Calculated properties

When orthorhombic FeAl (iron monoaluminide) [Imma] is calculated with PBEsol, the volume is 12.2 Å³/atom. In the lab, FeAl (Pm-3m) shows a volume of 12.32 Å³/atom (diffraction).
When CdHg3Te4 [I-42m] is calculated with PBEsol+D3(BJ), the volume is 33.6 Å³/atom.
We ran MACE-MPA-0+D3(BJ) (machine-learned potential) on cubic KBa2ReO6 [Fm-3m] and found that its volume is 16.2 Å³/atom.
We ran PET-OMAD-S (machine-learned potential) on cubic YSn3Sb4 [Pm-3m] and found that its volume is 28.8 Å³/atom.
When tetragonal BaZn3 [P4/mmm] is calculated with r²SCAN, the volume is 22.5 Å³/atom.
We ran PBEsol on ZrNb2N3 [R32] and found that its volume is 10.8 Å³/atom.
We ran r2SCAN+SOC on orthorhombic TaWV2P4 [Fmm2] and found that its volume is 14.2 Å³/atom.
When Sc2Ag3 [I4/mmm] is calculated with HSE06, the volume is 19.4 Å³/atom.
When tetragonal InB2N2P [I-4m2] is calculated with r²SCAN, the volume is 10.8 Å³/atom.
We ran PBEsol on monoclinic ScNbO4 (scandium niobate) [C2/m] and found that its volume is 13.6 Å³/atom.
When tetragonal Na2NiSnTe4 [I-4] is calculated with AM05+U, the volume is 30.2 Å³/atom.
We ran HSEsol on rhombohedral Y6TeO12 [R-3] and found that its volume is 13.2 Å³/atom.
When orthorhombic SrMgPtSi2 [F222] is calculated with r²SCAN, the volume is 19.3 Å³/atom.
When triclinic ordered MgAs0.5P3.5 [P1] (ε_biax = +2% in the (001) plane) is calculated with PET-MAD-S 1.6 (machine-learned potential), the volume is 20.8 Å³/atom.
When LaAgCdSb2 [P3m1] is calculated with PET-OMAD-S (machine-learned potential), the volume is 27.5 Å³/atom.
When tetragonal BeAg2SnSe4 [I-4] is calculated with SOGGA, the volume is 23.5 Å³/atom.
When orthorhombic RuIr3 [Pmmm] is calculated with PBEsol, the volume is 13.9 Å³/atom.
We ran HSE06+D3(BJ) on rhombohedral LuH2Br [R-3m] and found that its volume is 14.1 Å³/atom.
When tetragonal Cd4HgSeTe4 [I-4] is calculated with PBEsol, the volume is 32.9 Å³/atom.
When tetragonal Zr4V4Sn3Ge [I4mm] is calculated with PET-MAD-S 1.6 (machine-learned potential), the volume is 19.1 Å³/atom.
When tetragonal LiBaTlSb2 [I-4m2] is calculated with PBEsol, the volume is 30.0 Å³/atom.
We ran LDA on rhombohedral MnS2 (manganese disulfide) [R-3m] and found that its volume is 17.9 Å³/atom. As measured, MnS2 (Pa-3) has a volume of 18.76 Å³/atom (diffraction).
When cubic sodium antimonide is calculated with r²SCAN, the volume is 25.8 Å³/atom. Measurements on Na3Sb (P63/mmc) find a volume of 29.48 Å³/atom (diffraction).
We ran MEAM (force field) on tetragonal MoPt4 [I4/m] (ε_biax = -1% in the (001) plane) and found that its volume is 14.8 Å³/atom.
We ran r²SCAN on orthorhombic Na2HgBrCl3 [Amm2] and found that its volume is 26.0 Å³/atom.
We ran r2SCAN+D3(BJ) on In7P2As4Sb [R3m] and found that its volume is 28.2 Å³/atom.
We ran PBEsol on hexagonal WRu3 [P63/mmc] and found that its volume is 13.9 Å³/atom.
We ran r2SCAN+rVV10 on H2AlCoO4 [Cm] and found that its volume is 7.9 Å³/atom.
We ran PBEsol on trigonal Zr2Nb2VN5 [P3m1] and found that its volume is 10.7 Å³/atom.
When tetragonal TiAu4 [I4/m] (ε_biax = +1.6% in the (110) plane) is calculated with r²SCAN, the volume is 17.2 Å³/atom.
We ran PBEsol on monoclinic Ba2ZnO2Cl2 [C2/m] and found that its volume is 22.5 Å³/atom.
We ran PBEsol on half-Heusler LiCdAs [F-43m] and found that its volume is 20.2 Å³/atom.